formula  symmetry  case  functional  remark  result  experiment
Pb4 S1 Se2 Te1  R3m  at 6 gigapascals  DFT-PBEsol  doubtful: the gap is so narrow that the bands may be crossed or inverted  calculated energy gap 0.02 eV  -
Br1 Ca2 I5 K2  P1  -  DFT-HSE06  -  calculated energy gap 5.10 eV  -
Ca1 In1 P1  P3m1  -  PBEsol+D3  doubtful: it includes the strain energy of another functional's geometry  heat of formation -0.71 eV atom⁻¹  -
Ag1 Al1 Co2  P3m1  -1% uniaxial strain parallel to [1-100]  SevenNet-l3i5 (machine-learned potential)  without LO-TO splitting  ω_max(Γ) 311 1/cm  -
8H-zinc sulfide  -  +0.8% (11-20) biaxial strain  GW (G₀W₀@r2SCAN)  -  calculated energy gap 3.55 eV  unstrained ZnS (8H, P63mc): band gap = 3.83 eV
Pd1 Pt4  R-3m  -  EAM (force field)  without LO-TO splitting  ω_max(Γ) 182 1/cm  -
Au1 Rh1 Te2  R-3m  -  DFT-r2SCAN  -  heat of formation -0.27 eV atom⁻¹  -
Ag1 Al3 Ga2 Mg3  P-62m  -  DFT-r2SCAN  -  density of electronic states g(E) within roughly 0.2 eV on either side of the Fermi level 0.328 states/eV per atom  -
C1 Hf1 In1 Ta1  P-6m2  fixed TaNbInC cell  DFT-HSE06  -  calculated energy gap 0.00 eV  -
Al1 Cu3  P6_3/mmc  -  PET-OMAD-S (machine-learned potential)  -  volume 12.0 A^3/atom  -
Al2 Ga1 Pt1  Cmcm  -  DFT-HSE06  -  calculated energy gap 0.00 eV  -
Lu3 Mg1 O1  Pm-3m  -  DFT-r2SCAN  without LO-TO splitting  ω_max(Γ) 377 1/cm  -
Al2 Ga1 In2 N5  I-4m2  -  PET-MAD-S 1.6 (machine-learned potential)  without LO-TO splitting  ω_max(Γ) 740 1/cm  -
CaCoMnGe2  I-4m2  -  PET-OMat-S (machine-learned potential)  -  volume 17.1 A^3/atom  -
AuCuCoSn  P3m1  -  DFT-HSE06  -  heat of formation 0.35 eV atom⁻¹  -
NiAs-type PtSn  P6_3/mmc  +0.75% (0001) biaxial strain  DFT-r2SCAN  -  min. optical phonon freq. at Γ (imag. as negative) 69.91 1/cm  -
Br2 Cl2 K1 Na2 Tl1  P2/m  -  DFT-PBEsol  -  K0 21 GPa  -
F6 In1 Rb1 Sn1  P1  -  PET-MAD-S 1.6 (machine-learned potential)  doubtful  volume 17.2 A^3/atom  -
MgSiO3 post-perovskite  Cmcm  +2% uniaxial strain along [010]  SCAN  -  calculated energy gap 5.74 eV  unstrained MgSiO3 (enstatite, Pbca): band gap = 8.8 eV (300 K, normal-incidence specular reflectance)
Cu2 V1  Immm  fixed VNi2 cell  DFT-r2SCAN  -  density of electronic states g(E) within roughly 0.2 eV on either side of the Fermi level 0.710 states/eV per atom; mean carrier speed at the Fermi energy 2.894 10⁵ m/s  -
As2 Au1 In3 Te2  P-4m2  -  BEEF-vdW  -  calculated energy gap 0.00 eV  -
Au3 Cs1 S2  P-3m1  -  DFT-r2SCAN  -  volume 30.0 A^3/atom  volume = 28.11 Å³/atom (diffraction)
Al2 As3 B2 P1  Pm  -  DFT-PBEsol  -  volume 17.1 A^3/atom  -
Nb2 Se3 Te1  P3m1  -  vdW-DF-C09  -  density of electronic states g(E) within roughly 0.2 eV on either side of the Fermi level 0.976 states/eV per atom  -
thionyl fluoride (SOF2)  Pca2_1  -  HSE06+D3(BJ)  -  volume 17.4 A^3/atom  -
Hf1 Si1 Ti1  P4/nmm  -  WC  -  volume 16.8 A^3/atom  -
NaLiCdO2  P3m1  +3% biaxial strain in the (11-20) plane  MACE-MPA-0 (machine-learned potential)  -  volume 13.5 A^3/atom  -
Hf3Co  P4/mmm  -  SevenNet-0 (machine-learned potential)  doubtful: it relaxed to a cell whose proportions differ from the given one's by over 8%  volume 19.0 A^3/atom  -
Al4 Cu1 Pd3 Zr4  P2/m  -  DFT-PBEsol  doubtful: the cells may be in different spin or electronic states, so their differences needn't come from the stated change  formation energy referenced to the Imma phases of ZrCuAl and ZrPdAl 3.214 meV/atom  -
In2Ga3P2Sb3  R3m  -  PET-OMAD-S (machine-learned potential)  -  arithmetic mean of the Voigt and Reuss shear moduli 25.03 GPa; Hill-averaged Young's modulus 64.76 GPa; elastic tensor component C11 87.46 GPa; elastic tensor component C12 34.51 GPa; elastic tensor component C13 30.51 GPa; elastic tensor component C33 105.8 GPa  -
cubic double perovskite barium zinc tungstate  -  -  PET-OMAD-S (machine-learned potential)  -  min. optical phonon freq. at Γ (imag. as negative) 103.9 1/cm  -
CsRbH2Te2  Pm  -  DFT-PBEsol  -  min. optical phonon freq. at Γ (imag. as negative) 15.58 1/cm; mean electronic dielectric constant ε∞ 3.573; zero-frequency electronic refractive index (directional average) 1.890  -